revTPSS run on Al2GaCaAs [#156], -1% [0001] uniaxial strain finished: density of states within about 0.2 eV of the Fermi level = 0.220 states/eV per atom
MACE-MPA-0+D3(BJ) (machine-learned potential) run on Hf3Sr2BaO9 [#164] finished: volume = 14.2 Å³/atom
PW91 run on Ge5C3 [#215] finished: formation energy = 0.65 eV/atom
DFT (PBE) run on MoSe2 (molybdenum(IV) selenide), freestanding sheet (remark: doubtful) finished: electron effective mass = 0.55 m_e
PBE+U run on Cr3V2Sr5O14 [#1] finished: volume = 13.8 Å³/atom
PBE0@PBE run on Mg2CdPAs [P3m1], +2.4% biaxial strain in the (0001) plane finished: calculated smallest direct gap = 1.405 eV
PBEsol+D3(BJ) run on matlockite-type BaFI, ε = +1.6% along [100], all other strain components zero (remark: doubtful) finished: hole mass (harmonic mean over directions) = 0.903 m_e
DFT (PBEsol) run on MnCaSSe [#8] finished: shortest distance from Se to its first shell of neighbours = 2.673 Å, longest distance from Se to its first shell of neighbours = 2.897 Å
DFT-LDA run on InGa5N6 [#156] (remark: doubtful: it includes the strain energy of another functional's geometry) finished: formation energy = -0.80 eV/atom
rVV10 run on WMoTe4 [P21/m], +2.4% biaxial strain in the (001) plane finished: longest distance from Te to its first shell of neighbours = 2.931 Å, strain normal to the (001) plane = -2.942 %
DFT (r2SCAN) run on VNbO5 [#8] finished: lattice constant a = 12.31 Å, lattice constant b = 3.704 Å, lattice constant c = 4.012 Å, density = 4.064 g/cm³, mean distance to the nearest neighbour = 1.767 Å, β of the conventional cell = 90.79 °
vdW-DF-cx run on Zn4SSe2Te [Pmm2], -2% uniaxial strain along [100] (remark: doubtful) finished: hole mass (harmonic mean over directions) = 0.261 m_e
DFT (r2SCAN) run on Nb4CAs3 [#156] finished: density of states within about 0.4 eV of the Fermi level = 0.477 states/eV per atom
PET-MAD-S 1.6 (machine-learned potential) run on Sn2LiAs2 [#166] finished: bulk modulus = 39 GPa
PET-OMat-S (machine-learned potential) run on GaTe (gallium monotelluride), freestanding sheet, +1.5% in-plane biaxial strain finished: lowest optical phonon at the zone centre (negative if imaginary) = 41.59 cm⁻¹
EAM (force field) run on Ni2CoFe [#51], ε_biax = -1.6% in the (001) plane finished: energy relative to the unstrained cell = 5.529 meV/atom, mean in-plane stress, positive in tension = -5.088 GPa
DFT (PBEsol) run on MoWN [#160] finished: volume = 11.9 Å³/atom
DFT-LDA run on MoW [#65], ε_biax = +2% in the (001) plane finished: volume = 15.6 Å³/atom
PET-OMAD-S+D3(BJ) (machine-learned potential) run on Zn2CdTe3 [#20] finished: formation energy = -0.29 eV/atom
PET-MAD-S 1.6+D3(BJ) (machine-learned potential) run on BiSbSe3 [Cm] finished: formation energy = -0.37 eV/atom
PET-OMat-S (machine-learned potential) run on HfTi6C7 [R-3m] (remark: without LO-TO splitting) finished: highest zone-center phonon = 705 cm-1
HSE06@PBE run on PbHgSe2 [R3m] finished: calculated band gap = 1.15 eV
DFT (PBE) run on AlSb [F-43m], +3% biaxial strain in the (001) plane finished: volume = 31.1 Å³/atom [measured: unstrained AlSb (F-43m): volume = 28.86 Å³/atom (diffraction)]
DFT-LDA run on Sn2AgIrHf2 [#160], +0.8% [1-100] uniaxial strain finished: hole mass (harmonic mean over directions) = 0.412 m_e, energy relative to the unstrained cell = 0.675 meV/atom, uniaxial stress, positive in tension = 1.371 GPa
r²SCAN+rVV10 run on HfWS2Te2 [#187] finished: density of states within about 0.2 eV of the Fermi level = 0.458 states/eV per atom
MACE-MPA-0 (machine-learned potential) run on NiPt5Si3 [#38] finished: formation energy = -0.59 eV/atom
DFT (PBEsol) run on HgMg2Te3 [P3m1] finished: hole mass (harmonic mean over directions) = 0.148 m_e, shear modulus (Hill average) = 12.31 GPa, Young's modulus (Hill average) = 33.34 GPa, elastic constant C11 = 59.34 GPa, elastic constant C12 = 30.65 GPa
DFT (r2SCAN) run on SnSi3Ge4 [P-4m2], +1.6% uniaxial strain along [001], other dimensions held finished: hole mass (harmonic mean over directions) = 0.113 m_e, energy relative to the unstrained cell = 2.387 meV/atom, uniaxial stress, positive in tension = 2.065 GPa
DFT-LDA run on TaBiBa2O6 [#123], 8 GPa finished: volume = 14.6 Å³/atom
HSE06@PBE run on Ga3PAs2 [#8] finished: calculated band gap = 1.70 eV
revTPSS run on PbSi4Ge5 [I-4m2], +2% biaxial strain in the (001) plane, other dimensions held finished: density of states within about 0.2 eV of the Fermi level = 0.051 states/eV per atom
rev-vdW-DF2 run on Mn3Ni3AsP2 [P-6], -2.4% biaxial strain in the (0001) plane finished: magnetic moment = 0.73 μB/atom